Calculated properties

## B3 aluminum antimonide
PBEsol+D3(BJ) results
volume: 29 Å³/atom
measured: volume = 28.86 Å³/atom (diffraction)

## VWCN [Pmm2]
DFT (PBE) results
volume: 10 Å³/atom

## trigonal HfNbSi2C4 [P3m1]
DFT (PBEsol) results
volume: 13 Å³/atom

## trigonal ordered Cd0.5Zn0.5S0.75Se0.25 [P3m1], +1% [0001] uniaxial strain
PBE+D4 results
volume: 23 Å³/atom